When a gold dopant on a silicon site (site 2 of 2) in α-strontium metasilicate (1 in 6) is calculated with HSE06, the computed widest gap in the density of states around E_F is 2.747 eV, the computed electronic gap between occupied and empty levels is 1.922 eV, the net μ_spin per cell is 1 μ_B and the largest local magnetic moment (spin contribution) is 0.359 μ_B.
When undoped GeO2 (rutile, P42/mnm) is measured, the band gap is 4.68 eV (10 K, optical absorption). When Ti substituting for Ge in alpha-cristobalite GeO2 (P41212) (1 in 8) is calculated with HSE06, the computed widest gap in the density of states around E_F is 5.634 eV and the computed electronic gap between occupied and empty levels is 5.634 eV.
When an arsenic dopant on a selenium site in Ca2SeTe (#123) (10% As) is calculated with RS-DDH, the computed widest gap in the density of states around E_F is 1.387 eV, the computed electronic gap between occupied and empty levels is 1.109 eV and the net μ_spin per cell is 1 μ_B.
When a cadmium dopant on a tantalum site (site 2 of 2) in SrTa4O11 (#182) (1 in 8) is calculated with PBEsol, the computed widest gap in the density of states around E_F is 2.842 eV and the computed electronic gap between occupied and empty levels is 0.000 eV.
When SnHfSi2O7 (#5) is calculated with evGW0@r²SCAN, the computed widest gap in the density of states around E_F is 4.891 eV and the computed electronic gap between occupied and empty levels is 4.891 eV.
We ran r²SCAN on an iron dopant on a gallium site (site 4 of 4) in InGa4Al3As8 (#6) (1 in 16) and found that its computed widest gap in the density of states around E_F is 0.583 eV and its computed electronic gap between occupied and empty levels is 0.583 eV.
When the neutral neon interstitial in K4Ta3BiO12 (#229) (40-atom cell) is calculated with HSE12s+SOC, the computed widest gap in the density of states around E_F is 2.574 eV and the computed electronic gap between occupied and empty levels is 2.574 eV.
When a neutral Hg vacancy (next to 3 S and 1 Se) in Hg3S2Se (Cm) (36-atom cell) is calculated with HSE06, the computed widest gap in the density of states around E_F is 0.493 eV and the computed electronic gap between occupied and empty levels is 0.000 eV.
As measured, undoped BaZrO3 (cubic perovskite, Pm-3m) has a band gap of 5.33 eV. When Ir substituting for Zr in cubic BaZrO3 (Pm-3m) (1 in 8) is calculated with HSE06, the computed widest gap in the density of states around E_F is 2.088 eV, the computed electronic gap between occupied and empty levels is 1.349 eV, the net μ_spin per cell is 1 μ_B and the largest local magnetic moment (spin contribution) is 0.703 μ_B.
When Mg2AlTaN4 (#31) is calculated with r²SCAN0, the computed widest gap in the density of states around E_F is 5.659 eV and the computed electronic gap between occupied and empty levels is 5.659 eV.
When a neutral gallium-on-indium antisite in InGaAlSb3 (#8) (36-atom cell) is calculated with r²SCAN0, the computed widest gap in the density of states around E_F is 1.845 eV and the computed electronic gap between occupied and empty levels is 1.845 eV.
When In2Al2AsSb3 (#8) is calculated with PBE0, the computed widest gap in the density of states around E_F is 0.828 eV and the computed electronic gap between occupied and empty levels is 0.828 eV.